Y4SiO8 (C2/m), at 1.5 GPa by SevenNet-l3i5 (machine-learned potential) => volume per atom 13.9 Å³/atom
AlNb<sub>2</sub>N (#194) by PBEsol+DMFT => largest paramagnetic-state d-shell local moment at long times 0.050 μB, largest instantaneous d-electron local moment 1.692 μB, quasiparticle mass renormalization 1.104
Ir<sub>6</sub>CoRu (#123), at 5 GPa by DFT-r2SCAN => density of states within about 0.2 eV of the Fermi energy 1.065 states/eV per atom
W2MoAl7Co (Cm) by DFT-r2SCAN => formation enthalpy -0.16 eV per atom
B<sub>4</sub>N<sub>3</sub>P (#38) by DFT-PBEsol => formation enthalpy -0.63 eV per atom
MnSn2 (P4/mmm) by TM (remark: not the ground state) => calculated energy gap 0.00 eV
Ba2YZrO6 (C2/m), +2.25% biaxial strain in the (010) plane, other dimensions held by MACE-MPA-0 (machine-learned potential) => E<sub>strain</sub> 12.43 meV/atom, half-trace of the in-plane stress tensor (compression negative) 5.139 GPa
Bi<sub>2</sub>SnHf<sub>6</sub> (#189) by DFT-r2SCAN => mass per unit volume 13.01 g/cc, average nearest-neighbour interatomic distance 2.903 angstrom, lattice constant a 7.651 angstrom, lattice parameter c 4.047 angstrom, average Hf-site bond length (first coordination sphere) 3.131 angstrom
Al<sub>2</sub>CuPtTi<sub>2</sub> (#187), -0.8% uniaxial strain along [1-100] by DFT-HSE06 => calculated energy gap 0.00 eV
SnO<sub>2</sub> (#61) by DFT-HSE06 (remark: doubtful: it includes the strain energy of another functional's geometry) => formation enthalpy -1.68 eV per atom; vs experimental value: SnO2 (cassiterite, P42/mnm): formation enthalpy = -577.63 kJ/mol (298 K)
WS<sub>2</sub> (#187), +1.5% biaxial strain in the (0001) plane by HSE06+D3 => volume per atom 18.9 Å³/atom; vs experimental value: unstrained WS2 (R3m): volume = 17.74 Å³/atom (diffraction)
SnAuZr<sub>6</sub> (#200) by DFT-PBEsol (remark: without LO-TO splitting) => highest Γ-point phonon frequency 257 cm⁻¹
C<sub>10</sub>H<sub>6</sub>O<sub>6</sub> (#15) by SOGGA11 => calculated minimum direct band gap 2.473 eV
BaIn2O4 (I4/mmm) by r²SCAN+D3(BJ) => formation enthalpy -2.08 eV per atom
Ti (P6/mmm), -0.5% uniaxial strain along [0001] by rMS-RPBEl => volume per atom 17.1 Å³/atom; vs experimental value: unstrained Ti (P63/mmc): volume = 17.64 Å³/atom (diffraction)
Nb<sub>2</sub>Ti<sub>3</sub>C<sub>4</sub> (#12) by PBEsol+DMFT => largest paramagnetic-state d-shell local moment at long times 0.092 μB, largest instantaneous d-electron local moment 1.671 μB, quasiparticle mass renormalization 1.080